Simulation summary

[WC] magnesium dicarbide (space group P4_2/mnm, tetragonal): computed band-gap energy = 2.47 eV
[PBEsol+D3] Zn3PbS2Se2 (space group Cmm2, orthorhombic): computed band-gap energy = 0.62 eV
[B3PW91] Ag2InGaSe2Te2 (space group C2): computed band-gap energy = 1.40 eV
[DFT-PBEsol] RuCuZn2 (space group Fm-3m): computed band-gap energy = 0.00 eV
[hybrid DFT (HSE06)] VKOBr3Cl (space group P1, triclinic), ε_biax = -0.75% in the (001) plane: computed band-gap energy = 2.02 eV
[r2SCAN-L] CuSiP2 (space group P-4m2): computed band-gap energy = 0.00 eV
[HSE12s] ZnY3N (space group Pmmm), on the lattice of MgY3N: computed band-gap energy = 0.00 eV
[MGGAC] silicon(IV) bromide (space group I-43m, cubic): computed band-gap energy = 5.59 eV
[HSE06+D3(BJ)] LiO8 (space group P-1, triclinic): computed band-gap energy = 0.00 eV
[DFT (r2SCAN)] Hf4O2AsTe (space group P-6m2): computed band-gap energy = 0.00 eV
[HSE12] ZnMg2S2Se (space group Cmc2_1, orthorhombic): computed band-gap energy = 4.13 eV
[HISS] MgHfAu4Zn2 (space group P4/mmm): computed band-gap energy = 0.00 eV
[hybrid DFT (HSE06)] In4LaCa (space group Imm2, orthorhombic): computed band-gap energy = 0.00 eV
[DD-r2SCANH] GeTiO4 (space group Cc, monoclinic), in the unit cell of GeSiO4: computed band-gap energy = 7.95 eV
[rev-vdW-DF2] SnB2TiO6 (space group R-3, rhombohedral), ε_biax = +1.6% in the (11-20) plane: computed band-gap energy = 2.02 eV
[M06-2X] Zn5Mg3S5Te3 (space group P3m1, trigonal): computed band-gap energy = 3.75 eV
[hybrid DFT (HSE06)] Sr3OSe2 (space group P-3m1, trigonal), in the unit cell of Sr3OS2: computed band-gap energy = 2.81 eV
[hybrid DFT (HSE06)] RhYLiSb (space group F-43m, cubic): computed band-gap energy = 1.01 eV
[HISS] zirconium(IV) selenide (space group R-3m, rhombohedral): computed band-gap energy = 1.20 eV; vs measured: ZrSe2 (1T, P-3m1): band gap 1.1 eV
[r2SCAN+D3(BJ)] Lu2YF3Br6 (space group C2/m, monoclinic), +1% [001] uniaxial strain: computed band-gap energy = 4.13 eV
[WC] CoRuZrSc (space group P4mm, tetragonal), ε_biax = +2.4% in the (100) plane: computed band-gap energy = 0.00 eV
[HISS] RhCdF6 (space group R-3, rhombohedral), in the unit cell of HgRhF6: computed band-gap energy = 3.55 eV
[hybrid DFT (HSE06)] SnSr6O8 (space group Fm-3m, cubic): computed band-gap energy = 3.97 eV
[DFT-PBEsol] Hf2CSe MAX phase: computed band-gap energy = 0.00 eV
[DD-RSH-CAM] cesium bisulfide (space group P2_1/m, monoclinic), ε_biax = -1% in the (010) plane: computed band-gap energy = 6.03 eV
[HSE06+D3(BJ)] tetraarsenic triselenide (space group R-3m, rhombohedral), at 4.5 GPa: computed band-gap energy = 0.00 eV
[vdW-DF] LiY2Mg (space group P4mm, tetragonal): computed band-gap energy = 0.00 eV
[MS2] CaCs2ClI3 (space group Immm, orthorhombic): computed band-gap energy = 4.84 eV
[DFT (LDA)] SnHgAg2S2Se2 (space group Fmm2, orthorhombic): computed band-gap energy = 0.00 eV
[PBEsol+SOC] gadolinium orthoaluminate (space group R-3c, rhombohedral): computed band-gap energy = 2.92 eV; vs measured: GdAlO3 (Pnma): optical gap 7.08 eV (host exciton energy)
[MVS] MgV2O6 (space group C2/m): computed band-gap energy = 2.90 eV
[hybrid DFT (HSE06)] CuSr2LiO4 (space group P4/mmm, tetragonal): computed band-gap energy = 1.88 eV